DFT results

Compound & Symmetry & System & Theory & Remark & Result & measured \\
\hline
cubic Laves phase Pt$_{2}$Ca & - & - & r2SCAN & - & resistivity ρ at 300 K 26.2 μΩ cm & - \\
Ge3C & P-4m2 & - & r2SCAN & - & crystallographic density D$_{x}$ 5.631 g/cm^3; average nearest-neighbor distance 2.168 angstrom; lattice parameter a 3.605 angstrom; c-axis length 5.217 angstrom; ⟨d⟩ from the C site to its 4 NNs 2.103 angstrom & - \\
rock-salt SrO & Fm$\bar{3}$m & - & PET-OMat-S (machine-learned potential) & - & mean κ$_{lat}$ (T = 300 K) 10.07 W m⁻¹ K⁻¹; isotopically pure lattice thermal conductivity κ$_{pure}$ at 300 K, averaged over x, y and z 10.10 W m⁻¹ K⁻¹ & thermal conductivity = 5 W/(m K) (cubic, 293 K) \\
AuCu3-type In$_{3}$Y & - & at 8 GPa & PET-OMAD-S (machine-learned potential) & - & average volume per atom 21.5 Å³ per atom & In3Y (Pm-3m) at ambient pressure: volume = 24.33 Å³/atom (diffraction) \\
purple plague (Al$_{2}$Au) & Fm$\bar{3}$m & - & PBE & - & bulk elastic modulus 105 GPa & - \\
CoCuGa2 & Fm-3m & - & PET-OMat-S (machine-learned potential) & - & formation energy from the elements -0.10 eV per atom & - \\
cuprite (Cu$_{2}$O) & - & -0.5% biaxial strain in the (001) plane & MS2 & - & theoretical minimum direct band gap 0.710 eV & unstrained Cu2O (Pn-3m): band gap = 2.2 eV (direct) \\
BP & P-6m2 & - & HSE03 & - & theoretical VBM–CBM gap 0.00 eV & BP (F-43m): band gap = 2.0 eV (300 K) \\
Ir-Cu compound IrCu & P4/mmm & on the lattice of NiCu & PBE & - & electronic density of states near the Fermi level (within about 0.2 eV) 1.207 states/eV per atom; average v$_{F}$ 4.177 10⁵ m/s & - \\
α′-InAg$_{3}$ & - & -0.5% biaxial strain in the (001) plane & r2SCAN & doubtful & electronic density of states near the Fermi level (within about 0.2 eV) 0.288 states/eV per atom & - \\
fcc Pd & - & - & PBEsol & - & resistivity ρ at 300 K 8.3 μΩ cm & resistivity = 10.8 μΩ cm (fcc, 273 K) \\
full-Heusler SnNi$_{2}$Lu & - & - & LDA & - & formation energy from the elements -0.56 eV per atom & - \\
β-cristobalite SiO$_{2}$ & I$\bar{4}$2d & - & SCAN & doubtful: it includes the strain energy of another functional's geometry & energy relative to the rutile phase -108.3 meV per atom & - \\
B2 RuSc & Pm$\bar{3}$m & - & r2SCAN & - & electronic density of states near the Fermi level (within about 0.2 eV) 0.786 states/eV per atom; average v$_{F}$ 5.948 10⁵ m/s; direction-averaged Drude plasma frequency 7.597 eV; orientationally averaged ρλ figure of merit 6.524 10⁻¹⁶ Ω m² & - \\
Si2CSn & Fmm2 & +1% uniaxial strain along [001] & LAK & - & theoretical minimum direct band gap 0.294 eV & - \\
CaMg2Sb2 & P-3m1 & at 2 GPa & GLLB-SC & - & electron band mass 0.33 mₑ & - \\
KNa$_{3}$I$_{4}$ (potassium sodium iodide) & Pm$\bar{3}$m & - & PBEsol & - & average volume per atom 35.7 Å³ per atom & - \\
Ti4FeRe3 & Im-3m & - & PBEsol & - & bulk elastic modulus 236 GPa & - \\
D022 TiAl3 & I4/mmm & - & PBE & - & average volume per atom 16.0 Å³ per atom & - \\
TiWRuC (titanium tungsten ruthenium carbide) & P6$_{3}$mc & - & PBEsol & without LO-TO splitting & highest Γ-point phonon frequency 691 1/cm & - \\
A15 Nb$_{3}$Sb & - & -1.2% uniaxial strain along [001] & PBEsol & - & average volume per atom 17.9 Å³ per atom & unstrained Nb3Sb (Pm-3n): volume = 18.19 Å³/atom (diffraction) \\
delafossite AgInO2 & R-3m & +3.6% biaxial strain in the (0001) plane & PET-MAD-S 1.6 (machine-learned potential) & - & strain energy E$_{s}$ 21.56 meV per atom; average in-plane stress (tensile positive) 6.159 GPa & - \\
HgMgS2 & R3m & - & PBEsol & - & c$_{13}$ 40.97 GPa; c$_{33}$ 87.08 GPa; c$_{44}$ 14.22 GPa; VRH Poisson's ratio 0.371; polycrystalline P-wave velocity 4.012 km/s; S-wave velocity of the polycrystalline material 1.815 km/s & - \\
Mg$_{2}$Si (magnesium silicide) & Fm$\bar{3}$m & -2.4% biaxial strain in the (001) plane & PET-MAD-S 1.6+D3(BJ) (machine-learned potential) & - & strain energy E$_{s}$ 11.52 meV per atom; average in-plane stress (tensile positive) -3.833 GPa & - \\
Pd-Cu-Sn compound PdCuSn$_{2}$ & P$\bar{3}$m1 & - & r2SCAN & - & Debye temperature Θ$_{D}$ from the average sound velocity 249.8 K & - \\
alpha-Hf & - & at 3 GPa & MS2 & - & electronic density of states near the Fermi level (within about 0.2 eV) 0.725 states/eV per atom; average v$_{F}$ 3.870 10⁵ m/s & - \\
antifluorite Rb2Te & Fm-3m & - & LDA & doubtful & direction-averaged hole mass m$_{h}$ (harmonic mean) 2.067 mₑ & - \\
SiSn & P6$_{3}$mc & +2.25% biaxial strain in the (0001) plane, other dimensions held & LDA & - & theoretical VBM–CBM gap 0.00 eV & - \\
TaC (tantalum carbide) & P$\bar{6}$2m & on the lattice of TaN & PBEsol & - & electronic density of states near the Fermi level (within about 0.2 eV) 0.645 states/eV per atom; direction-averaged Drude plasma frequency 3.261 eV; ω$_{p}$ (basal plane) 3.245 eV; ħω_p,c 3.292 eV; orientationally averaged ρλ figure of merit 10.78 10⁻¹⁶ Ω m²; resistivity–mean free path product in the basal plane 11.84 10⁻¹⁶ Ω m² & unstrained TaC (Fm-3m): plasma energy = 7.9 eV (fit to optical phase data) \\
HfTi$_{2}$B$_{6}$ (hafnium titanium boride) & R$\bar{3}$m & - & MS2 & - & theoretical VBM–CBM gap 0.00 eV & - \\
chalcopyrite AlGaAs$_{2}$ & - & - & SevenNet-0 (machine-learned potential) & - & average volume per atom 23.7 Å³ per atom & - \\
Ru-Al compound RuAl & P3m1 & - & PBE & - & average volume per atom 14.5 Å³ per atom & RuAl (Pm-3m): volume = 13.39 Å³/atom (diffraction) \\